rVV10 gives WMoSe2Te2 in P3m1 (+2.25% biaxial strain in the (0001) plane, other dimensions held) (remark: without LO-TO splitting) a top zone-centre optical mode of 307 cm^-1. MACE-MPA-0 (machine-learned potential) predicts that GeSi2 in I-4m2, no. 119 (remark: without LO-TO splitting) has a top zone-centre optical mode of 393 cm^-1. SevenNet-l3i5 (machine-learned potential) gives LaLuAl2O6 in I-42m, no. 121 (remark: without LO-TO splitting) a top zone-centre optical mode of 726 cm^-1. PET-OMat-S (machine-learned potential) gives CdZnSSe in R3m (-1% biaxial strain in the (0001) plane) (remark: without LO-TO splitting) a top zone-centre optical mode of 263 cm^-1. MACE-MPA-0 (machine-learned potential) predicts that MgCdZn2O4 in Pm, no. 6 (remark: without LO-TO splitting) has a top zone-centre optical mode of 526 cm^-1. PET-MAD-S 1.6 (machine-learned potential) gives GeSi3O8 in Cmmm (remark: without LO-TO splitting) a top zone-centre optical mode of 913 cm^-1. GGA-PBEsol gives Ca4BiAs in I4mm (at 1 GPa) (remark: without LO-TO splitting) a top zone-centre optical mode of 233 cm^-1. GGA-PBEsol predicts that TlScS2 in P6_3/mmc, no. 194 (remark: without LO-TO splitting) has a top zone-centre optical mode of 360 cm^-1. r²SCAN gives NiTi in P2_1/m, no. 11 (-4.5% biaxial strain in the (010) plane, other dimensions held) (remark: without LO-TO splitting) a top zone-centre optical mode of 311 cm^-1. GGA-PBEsol gives hexagonal molybdenum phosphide (remark: without LO-TO splitting) a top zone-centre optical mode of 412 cm^-1. Measurements on it find a highest zone-centre phonon of 409 cm⁻¹ (single crystal, Raman at room temperature). PET-MAD-S 1.6 (machine-learned potential) predicts that CuAu-ordered InGaP2 (remark: without LO-TO splitting) has a top zone-centre optical mode of 341 cm^-1. When InGaP2 (alloy, F-43m) is measured, the highest zone-centre phonon is 372 cm⁻¹ (infrared transmission). SevenNet-0 (machine-learned potential) gives MoWO6 in P4mm, no. 99 (-0.8% biaxial strain in the (001) plane) (remark: without LO-TO splitting) a top zone-centre optical mode of 964 cm^-1. GGA-PBEsol gives InAl2Sb3 in P3m1 (remark: without LO-TO splitting) a top zone-centre optical mode of 317 cm^-1. PET-OMAD-S (machine-learned potential) gives In3Ga2AlN6 in P3m1, no. 156 (remark: without LO-TO splitting) a top zone-centre optical mode of 731 cm^-1. rigid-ion Morse (force field) predicts that titanium orthosilicate in Ima2, no. 46 (remark: without LO-TO splitting) has a top zone-centre optical mode of 1017 cm^-1. PET-OMat-S (machine-learned potential) gives CrB-type calcium monosilicide (remark: without LO-TO splitting) a top zone-centre optical mode of 377 cm^-1. In experiments on CaSi (Cmcm), the highest zone-centre phonon is 355.9 cm⁻¹ (film, micro-Raman at room temperature).